Li3Tl (space group Fm-3m) by DFT-r2SCAN (remark: without LO-TO splitting) -> highest-frequency Γ mode without LO–TO splitting 347 1/cm
Rb2Li2ThO4 (space group C2/m, monoclinic) by DFT-r2SCAN -> average volume per atom 17.2 Å3/atom
Ag2SbAlTe4 (space group I-4, tetragonal) by DFT (LDA) -> mh* (harmonic average over directions) 0.391 mₑ
YMoC2 (space group P6_3/mmc, hexagonal) by DFT-HSE06 -> average volume per atom 12.3 Å3/atom
InBN2 (space group P-4m2, tetragonal), under 4.5 GPa pressure by PET-MAD-S 1.6 (machine-learned potential) -> average volume per atom 9.8 Å3/atom
SrCa2O3 (space group Immm, orthorhombic) by DFT (LDA) -> E_form -3.09 eV atom⁻¹
CdAlInO4 (space group Imma, orthorhombic) by DFT-r2SCAN -> average volume per atom 12.1 Å3/atom
Ti3Fe2Zn (space group P4/mmm, tetragonal) by DFT-HSE06 -> B0 176 GPa
Ba2TcH7 (space group Cm), +6.75% shear strain between [001] and [010] by B1WC -> calculated band gap Eg 2.69 eV
ScGaAl2N4 (space group Pmm2, orthorhombic), (001)-plane biaxial strain: -1% by DD-RSH-CAM -> calculated lowest direct bandgap 4.525 eV
Bi3S3O2 (space group I4/mmm) by HSE06+D3(BJ) -> calculated lowest direct bandgap 0.755 eV
ZrSc2Al9 (space group P-3m1, trigonal) by DFT-r2SCAN -> mass density 3.446 g cm⁻³, average nearest-neighbor distance 2.878 Å, length of lattice vector a 5.775 Å, unit cell dimension c 7.073 Å, average bond length from Sc to its 12 closest atoms 2.886 Å, average bond length from Zr to its 12 closest atoms 2.891 Å
MgZnSSe (space group P-4m2, tetragonal) by DFT-PBEsol -> lowest zone-centre optic mode frequency (negative when imaginary) 51.78 1/cm, ⟨ε∞⟩ 5.516, zero-frequency electronic refractive index (directional average) 2.349, optical birefringence (extraordinary minus ordinary) -0.039
ZnScGaSe3Te (space group P1, triclinic) by DFT (LDA) -> electron effective mass 0.77 mₑ
wurtzite BeO (space group P6_3mc, hexagonal), shear strain of +4.5% between the [1-100] and [11-20] directions by DFT-HSE06 -> calculated band gap Eg 9.47 eV [observed: unstrained BeO (wurtzite, P63mc): band gap 10.5 eV (approximate value)]
SrBaZnN2 (space group I4mm, tetragonal) by DFT-HSE06 -> mass density 5.058 g cm⁻³, average nearest-neighbor distance 2.132 Å, length of lattice vector a 4.019 Å, unit cell dimension c 12.94 Å, avg. NN distance at the Ba site (5 neighbors) 2.801 Å
rock-salt NaF by DFT (LDA) -> B0 63 GPa [observed: bulk modulus 46.5 GPa (rocksalt, 293 K)]
CsKRb2Li4Te4 (space group I4mm, tetragonal) by DFT-PBEsol -> electron effective mass 0.23 mₑ
CuPtSb (space group F-43m) by DFT-HSE06 -> average volume per atom 18.9 Å3/atom
Sc3GaN (space group Pm-3m) by DFT-r2SCAN -> density of states within about 0.2 eV of the Fermi energy 0.441 states/eV per atom, GH 93.95 GPa, polycrystalline Young's modulus (Hill) 223.0 GPa, elastic constant C11 254.7 GPa, elastic constant C12 50.47 GPa, elastic constant C44 88.88 GPa
Ti2CuGe (space group P4/mmm, tetragonal), (001)-plane biaxial strain: -1% by DFT-HSE06 -> density of states within about 0.2 eV of the Fermi energy 0.675 states/eV per atom, average electron speed at the Fermi level 3.488 10⁵ m/s, total energy per atom referenced to zero strain 1.816 meV per atom, mean biaxial stress (tension positive) -1.878 GPa
TaRhAu2 (space group P4/mmm) by DFT (LDA) -> lowest zone-centre optic mode frequency (negative when imaginary) 43.39 1/cm
B3NP2 (space group Imm2, orthorhombic) by GFN1-xTB (tight binding) -> B0 208 GPa
InGa2Al3Se3S3 (space group P31m) by HSE06+D3 -> calculated band gap Eg 2.26 eV
2H-WSe2, (0001)-plane biaxial strain: +1.5% by GFN1-xTB (tight binding) (remark: without LO-TO splitting) -> highest-frequency Γ mode without LO–TO splitting 305 1/cm [observed: unstrained WSe2 (P63/mmc): highest zone-centre phonon 310 cm⁻¹ (resonant Raman scattering)]
Ta2HfVN4 (space group P4mm, tetragonal) by DFT-r2SCAN -> mass density 12.79 g cm⁻³, average nearest-neighbor distance 2.149 Å, length of lattice vector a 3.060 Å, unit cell dimension c 8.979 Å, avg. NN distance at the Hf site (6 neighbors) 2.211 Å
CuAgCoBr4 (space group I-4, tetragonal) by DFT-PBEsol -> Hill-averaged Poisson ratio 0.322, vL (polycrystal) 2.380 km/s, transverse sound velocity vt of the polycrystalline aggregate 1.220 km/s, Debye temperature from elastic constants 136.8 K
TiAg2Au (space group I4/mmm, tetragonal) by DFT-PBEsol -> elastic constant C12 125.5 GPa, elastic constant C13 129.4 GPa, elastic constant C33 169.5 GPa, elastic constant C44 79.93 GPa, largest single-site spin moment (m_max) 0.309 μB, Hill-averaged Poisson ratio 0.353
SiC (space group Imm2, orthorhombic) by DFT-r2SCAN -> calculated lowest direct bandgap 1.932 eV [observed: SiC (cubic, F-43m): smallest direct gap 6.0 eV (300 K)]
CsRb5Au2Br4 (space group C2/m, monoclinic) by DFT-PBEsol -> ⟨ε∞⟩ 2.990, zero-frequency electronic refractive index (directional average) 1.729
In4AlSb3P2 (space group Cm) by DFT-PBEsol (remark: doubtful: the gap is so narrow that the bands may be crossed or inverted) -> calculated lowest direct bandgap 0.026 eV
KInS2 (space group R3m) by PET-OMAD-S (machine-learned potential) (remark: without LO-TO splitting) -> highest-frequency Γ mode without LO–TO splitting 277 1/cm